DFT results

| crystal | space group | case | theory | remark | result | observed |
|---|---|---|---|---|---|---|
| TaNb2N3 | P-3m1 | at 5 GPa | DFT-PBE | - | atomic volume 10.6 A^3/atom | - |
| HfSeTe | P3m1, No. 156 | - | DFT (LDA) | - | density of states within about 0.2 eV of the Fermi energy 0.236 states/eV per atom; mean Fermi speed 4.294 10⁵ m/s; polycrystalline shear modulus in the Voigt-Reuss-Hill approximation 27.12 GPa; VRH-averaged elastic modulus E 65.91 GPa; C11 99.64 GPa; C12 20.91 GPa | - |
| CdSnN$_{2}$ | R3m, No. 160 | - | MACE-MPA-0 (machine-learned potential) | - | polycrystalline shear modulus in the Voigt-Reuss-Hill approximation 37.48 GPa; VRH-averaged elastic modulus E 102.0 GPa; C11 180.2 GPa; C12 97.32 GPa; C13 82.28 GPa; C33 211.2 GPa | - |
| Na$_{3}$TaNb$_{2}$O$_{9}$ | Cmmm, No. 65 | - | DFT-PBEsol | - | atomic volume 12.3 A^3/atom | - |
| tetragonal CsPbI$_{3}$ | - | - | B3LYP | - | theoretical direct band gap 2.458 eV | - |
| wurtzite CdTe | P6$_{3}$mc, No. 186 | - | GW (G₀W₀@PBE) | - | theoretical direct band gap 1.325 eV | CdTe (wurtzite, P63mc): band gap = 1.53 eV (nanostructure, micro-photoluminescence) |
| PbSnO$_{3}$ | Amm2, No. 38 | - | DFT (LDA) | without LO-TO splitting | top zone-centre optical mode 649 cm^-1 | - |
| Fe3Co2 | Fmmm | +1.5% biaxial strain in the (001) plane | DFT-PBEsol | - | density of states within about 0.2 eV of the Fermi energy 1.152 states/eV per atom; near-E$_{F}$ spin polarization -41.82 %; largest on-site spin moment 2.449 Bohr magnetons; strain energy 4.807 meV atom⁻¹; direction-averaged in-plane stress σ$_{ip}$ (positive for tension) 4.853 GPa | - |
| cubic SrTiO$_{3}$ | Pm$\bar{3}$m, No. 221 | - | DFT-PBE | - | unit cell dimension a 3.941 Å; density ρ 4.977 g/cm3; average nearest-neighbor distance ⟨d$_{NN}$⟩ 2.134 Å; shortest O nearest-neighbour distance 1.971 Å; maximum distance from O to its first-shell neighbors 1.971 Å | a = 3.905 Å (perovskite, 298 K), density = 5.1 g/cm³ |
| GeSi$_{3}$C$_{3}$Sn | P3m1, No. 156 | +1.6% uniaxial strain along [11-20], other dimensions held | DFT (LDA) | - | theoretical band gap 0.00 eV | - |
| NaNbS2 | P63/mmc | -3.6% biaxial strain in the (10-10) plane | AM05 | - | theoretical band gap 0.68 eV | - |
| alpha-quartz GeO2 | P3121 | - | DFT (LDA) | - | conduction-band effective mass 0.43 m_e | - |
| ordered Sn$_{0.125}$Ge$_{0.625}$Si$_{0.25}$ | Cm, No. 8 | - | PET-OMat-S (machine-learned potential) | - | atomic volume 24.2 A^3/atom | - |
| ordered In$_{0.6}$Al$_{0.4}$P | R3m, No. 160 | +1.2% biaxial strain in the (0001) plane | DFT (LDA) | - | m$_{h}$* (harmonic average over directions) 0.202 m_e | - |
| Fe3P2O10 | C2/m | - | DFT-PBE | - | shortest Fe nearest-neighbour distance 1.864 Å; maximum distance from Fe to its first-shell neighbors 2.111 Å | - |
| α-BeI$_{2}$ | - | - | r²SCAN+D3(BJ) | - | theoretical band gap 4.27 eV | - |
| tetragonal LaOBiS$_{2}$ | - | +0.75% uniaxial strain along [110] | PBE+D3(BJ) | - | unit cell dimension a 4.035 Å; c-axis length 13.88 Å; density ρ 6.294 g/cm3; average nearest-neighbor distance ⟨d$_{NN}$⟩ 2.521 Å; shortest S nearest-neighbour distance 2.500 Å; maximum distance from S to its first-shell neighbors 2.879 Å | unstrained LaOBiS2 (tetragonal layered, CeOBiS2 type, P4/nmm): a = 4.065, c = 13.861 Å (300 K, synchrotron powder XRD) |
| ZnSnCl$_{6}$ | R$\bar{3}$, No. 148 | - | WC | doubtful: it includes the strain energy of another functional's geometry | E$_{f}$ -0.96 eV/atom | - |
| anatase-type ZrO$_{2}$ | I4$_{1}$/amd, No. 141 | - | GW (G₀W₀@PBEsol) | - | theoretical band gap 5.66 eV | ZrO2 (phase not stated): band gap = 5.8 eV (indirect) |
| wurtzite CdSe | - | - | DFT-PBE | - | unit cell dimension a 4.388 Å; c-axis length 7.163 Å; density ρ 5.321 g/cm3; average nearest-neighbor distance ⟨d$_{NN}$⟩ 2.685 Å | a = 4.298 Å (hexagonal, point group 6mm, single crystal), density = 5.68 g/cm³ (hexagonal, class 6mm) |
| galena (PbS) | Fm$\bar{3}$m, No. 225 | - | GW (G₀W₀@PBE) | - | theoretical direct band gap 0.609 eV | smallest direct gap = 0.41 eV (rocksalt, 300 K) |
| beta-Ga$_{2}$O$_{3}$ | C2/m, No. 12 | - | DFT-PBEsol | - | average Ga-site bond length (first coordination sphere) 1.942 Å | - |
| Cu | Fm$\bar{3}$m, No. 225 | at 16 GPa | PBE+D3(BJ) | - | theoretical band gap 0.00 eV | Cu (Fm-3m) at ambient pressure: band gap = 0 eV (a metal, no gap) |
| TiTaNi$_{2}$Si$_{4}$ | P2/m, No. 10 | - | DFT-PBEsol | - | theoretical band gap 0.00 eV | - |
| wurtzite ZnTe | P6$_{3}$mc, No. 186 | at 2 GPa | DFT (LDA) | - | atomic volume 25.8 A^3/atom | ZnTe (P63mc) at ambient pressure: volume = 27.59 Å³/atom (diffraction) |
| ScYN$_{2}$ | C2/m, No. 12 | - | PET-OMAD-S (machine-learned potential) | - | atomic volume 12.8 A^3/atom | - |
| VMnB$_{4}$ | Pmmm, No. 47 | +1.2% biaxial strain in the (100) plane | DFT-PBE | - | unit cell dimension a 2.986 Å; length of lattice vector b 3.041 Å; c-axis length 5.221 Å; density ρ 5.223 g/cm3; average nearest-neighbor distance ⟨d$_{NN}$⟩ 1.916 Å; shortest Mn nearest-neighbour distance 2.297 Å | - |
| HfWO$_{5}$ | I4mm, No. 107 | at 9 GPa | LAK | - | conduction-band effective mass 0.49 m_e | - |
| Ni$_{6}$GaBi | Pmm2, No. 25 | - | DFT-PBE | - | density of states within about 0.2 eV of the Fermi energy 0.808 states/eV per atom | - |
| LaInGa$_{2}$S$_{6}$ | P4/mmm, No. 123 | - | DFT-PBE | doubtful: it includes the strain energy of another functional's geometry | E$_{f}$ -0.64 eV/atom | - |
| CrZr3N4 | R-3m | on the lattice of CrNb3N4 | DFT-PBE | - | near-E$_{F}$ spin polarization -21.96 % | - |
| Fe2PCl | P4mm | -2% uniaxial strain along [110] | rev-vdW-DF2 | - | average lateral strain 0.414 % | - |